- Ta2ZrNbSi8 (Amm2): r2SCAN+SOC (remark: doubtful: it includes the strain energy of another functional's geometry) E_form -0.38 eV per atom
- NbTaN2 (Pmm2), Pmm2 order with 17% unlike pairs: PBE E_form -1.16 eV per atom
- Fe3CrO6 (R3): vdW-DF-cx (remark: doubtful: it includes the strain energy of another functional's geometry) E_form -1.58 eV per atom
- InCuAgPt (Pmmm): LAK (remark: doubtful: it includes the strain energy of another functional's geometry) E_form -0.13 eV per atom
- SiGe (Imm2): r2SCAN+rVV10 E_form 0.01 eV per atom
- Fe17Er2C3 (R-3m): PBE E_form -0.09 eV per atom
- MoNbTa (P3m1): PW91 E_form -0.08 eV per atom
- NiTbSi (Pnma): PBE E_form -0.80 eV per atom
- Au2AgSn3 (P-3m1): MACE-MPA-0 (machine-learned potential) E_form -0.13 eV per atom
- Lu2ScAl9 (P-3m1): PBE E_form -0.42 eV per atom
- Hg6Se3TeS2 (P2): r2SCAN E_form -0.19 eV per atom
- PtZrS4 (P2/m): PET-MAD-S 1.6+D3(BJ) (machine-learned potential) E_form -1.11 eV per atom
- Hf2SSe3 (Cm): PET-OMat-S (machine-learned potential) (remark: doubtful: it includes the strain energy of another functional's geometry) E_form -1.39 eV per atom
- Ag6CS (P-6m2): PBEsol E_form 0.66 eV per atom
- Sc2CdO4 (Fd-3m): MACE-MPA-0 (machine-learned potential) E_form -2.98 eV per atom
- Ti2S3Se, sheet: r2SCAN E_form -1.45 eV per atom
- ZnCdSeTe (P3m1): PBEsol E_form -0.49 eV per atom
- MgSnSeTe (P-6m2): LDA (remark: doubtful: it includes the strain energy of another functional's geometry) E_form -0.35 eV per atom
- Mn3Ni20As6 (Fm-3m): PBE E_form -0.09 eV per atom
- CoMgO2 (Pmn21): r2SCAN+rVV10 (remark: not the ground state; doubtful: it includes the strain energy of another functional's geometry) E_form -1.95 eV per atom
- WTa3Se2Te6 (P3m1): rVV10 E_form -0.26 eV per atom
- AuCoZr4 (I422): r2SCAN+rVV10 (remark: doubtful: it includes the strain energy of another functional's geometry) E_form -0.27 eV per atom
- MnTe2 (manganese ditelluride) (Pa-3): MACE-MPA-0 (machine-learned potential) E_form -0.19 eV per atom [measured: formation enthalpy = -125 kJ/mol, or -0.431 eV per atom (at 298 K, from electromotive forces at 300–450 K)]
- Ga8P7As (Cm): PBEsol E_form -0.26 eV per atom
- MnFeAs (P-62m): AM05 (remark: doubtful: it includes the strain energy of another functional's geometry) E_form -0.23 eV per atom
- AlRuBi2O6 (P4/mmm): revPBE E_form -1.23 eV per atom
- PdNi5 (P-6m2): r2SCAN (remark: doubtful: it includes the strain energy of another functional's geometry) E_form 0.11 eV per atom
- β-Sn3N4 (P63/m): PBEsol (remark: doubtful) E_form 0.22 eV per atom
- Hg4ZnSe5 (R3m): PBEsol E_form -0.27 eV per atom
- InGa2N2Sb (Imm2): PBE (remark: doubtful: it includes the strain energy of another functional's geometry) E_form 0.02 eV per atom
- Ta5Zr2NbSi4 (Cmm2): r2SCAN E_form -0.64 eV per atom
- Cu5AgSn2 (Pmm2): PBE E_form 0.03 eV per atom